First-principles data

Task: estimate the HSE06 result for La4CuAl3O12 (P-1).
Answer: calculated band gap E_g 2.66 eV

Q: What does r²SCAN give for O13 Si3 Sr1 Y4 (#174)?
A: The calculated band gap E_g is 5.14 eV.

Task: estimate the HSE06 result for Cu3 P1 S4 (#121).
Answer: calculated band gap E_g 2.13 eV

Q: What does HSE06 give for Ag3 Mg2 O6 Ta1 (#193)?
A: The calculated band gap E_g is 2.94 eV.

Q: What does DD-r2SCANH with spin-orbit coupling give for Al7 Pb1 S13 Tl3 (#161)?
A: The calculated band gap E_g is 4.19 eV.

Q: What does HSE06 give for Ag1 Ni1 O4 V1 (#62)?
A: The calculated band gap E_g is 3.46 eV.

Q: What does HSE06 give for Ag12 Cd5 Gd1 In1 Se12 Sn5 Te12 (#5)?
A: The calculated band gap E_g is 0.70 eV.

Q: What does HSE06 give for zincblende BeTe?
A: The calculated band gap E_g is 2.66 eV.
Experiment gives BeTe (F-43m) a band gap of 2.8 eV.

Task: estimate the r²SCAN result for Mg2 O4 Pt1 (#1).
Answer: calculated band gap E_g 1.39 eV

Q: What does r2SCAN+rVV10 give for CdF2·2H2O (#20)?
A: The calculated band gap E_g is 4.34 eV.

Task: estimate the HSE06 result for O2 Sr1 (#15).
Answer: calculated band gap E_g 5.12 eV

Task: estimate the HSE06 result for O84 Pb1 S12 Te23 (#1).
Answer: calculated band gap E_g 2.58 eV

Task: estimate the evGW0 result for Al6 Ga5 Li11 Mg2 O24 (#12).
Answer: calculated band gap E_g 8.44 eV

Q: What does HSE06 give for Nb8 O21 Pb1 (#13)?
A: The calculated band gap E_g is 3.82 eV.

Q: What does HSE06 give for HgZnSn2P4 (I-4)?
A: The calculated band gap E_g is 1.06 eV.

Q: What does r²SCAN give for Ca1 Mg2 N6 Zr3 (#160)?
A: The calculated band gap E_g is 1.05 eV.

Task: estimate the HSE06 result for Al1 Ga3 Ni3 (#230).
Answer: calculated band gap E_g 0.00 eV

Q: What does r²SCAN give for Au1 C32 Cl6 S1 Sc8 Zr28 (#156)?
A: The calculated band gap E_g is 0.00 eV.

Task: estimate the GW (G0W0 from r2SCAN) result for K1 O3 V1 (#57).
Answer: calculated band gap E_g 5.56 eV
Experiment gives it a band gap of 3.1 eV (powder, 295 K, diffuse reflectance).

Task: estimate the DD-RSH-CAM with spin-orbit coupling result for Cd1 Te1.
Answer: calculated band gap E_g 1.66 eV
Experimentally, it has a band gap of 1.44 eV.

Q: What does HSE06 give for LiSrLa3ZnSb2O12 (P1)?
A: The calculated band gap E_g is 5.14 eV.

Q: What does HSE06 give for In3 S2 Se3 Ti1 (#6)?
A: The calculated band gap E_g is 0.00 eV.

Q: What does HSE06 give for Cu1 Na1 O1 (#139)?
A: The calculated band gap E_g is 2.68 eV.

Q: What does HSE06 give for defect chalcopyrite HgIn2Te4 (#82)?
A: The calculated band gap E_g is 1.30 eV.
When it is measured, the band gap is 0.86 eV (defect chalcopyrite, 298 K, structure assignment uncertain).